First-principles data

When Na3Cl2I (P-3m1) (+2.4% biaxial strain in the (0001) plane) is calculated with PET-MAD-S 1.6 (machine-learned potential), the energy relative to the unstrained cell is 3.488 meV/atom and the mean in-plane stress, positive in tension is 0.878 GPa. We ran r²SCAN on AlGa2As3 (P3m1) and found that its hole mass (harmonic mean over directions) is 0.162 m_e. We ran PBE+D3(BJ) on Bi6PbSe10 (R-3m) and found that its volume is 28.2 Å³/atom. We ran PBEsol on Ni2Pt3Co (C2/m) and found that its volume is 13.0 Å³/atom. When Bh PtCo (P-6m2) is calculated with r²SCAN, the density of states within about 0.2 eV of the Fermi level is 0.862 states/eV per atom, the mean Fermi velocity is 4.215 10⁵ m/s, the spin polarisation near the Fermi level is -64.06 % and the largest spin moment on one atom is 2.082 μB. In experiments on PtCo (P4/mmm), the ordered moment is 1.7 μB (powder, for Co, neutron diffraction). When Co3Ti3GeSi2 (P-62m) is calculated with PBE, the density of states within about 0.2 eV of the Fermi level is 0.773 states/eV per atom. When IrNa4O4 (I4/m) (-3.6% uniaxial strain along [110], other dimensions held) is calculated with LDA, the magnetic moment is 0.27 μB/atom. We ran LDA on LiGaO2 (P4/mmm) (+1.6% uniaxial strain along [001]) and found that its theoretical smallest direct gap is 1.341 eV. As measured, unstrained LiGaO2 (Pna21) has a band gap of 5.2 eV. When Pt5B (I4/mmm) is calculated with PET-OMat-S (machine-learned potential), the elastic constant C11 is 199.1 GPa, the elastic constant C12 is 246.9 GPa, the elastic constant C13 is 218.9 GPa, the elastic constant C33 is 281.3 GPa and the elastic constant C44 is 25.35 GPa. We ran r²SCAN+rVV10 on In3Ag (I4/mmm) and found that its density of states within about 0.2 eV of the Fermi level is 0.397 states/eV per atom and its mean Fermi velocity is 13.19 10⁵ m/s. When ordered Nb0.25Ta0.75O2 (Cm) is calculated with MACE-MPA-0 (machine-learned potential), the lowest optical phonon at the zone centre (negative if imaginary) is 51.05 cm⁻¹. When BiRbCs2F6 (Fm-3m) is calculated with PBE, the density is 4.512 g/cm³, the mean distance to the nearest neighbour is 2.574 Å, the lattice constant a is 9.975 Å and the mean distance from the Bi site to its 6 nearest neighbours is 2.281 Å. Experiment gives BiRbCs2F6 (Fm-3m) a = 9.72 Å (diffraction). We ran PBEsol on HfSiC2 (Pmm2) and found that its volume is 12.3 Å³/atom. When ordered GaTe0.5Se0.5 (P42/mcm) is calculated with PBE, the volume is 26.3 Å³/atom. When NaZnP (P4/nmm) is calculated with PBE+SOC (remark: doubtful: it includes the strain energy of another functional's geometry), the formation energy is -0.44 eV/atom. When HgCdMg4O6 (P2/m) is calculated with LDA, the mean distance from the Hg site to its 6 nearest neighbours is 2.374 Å.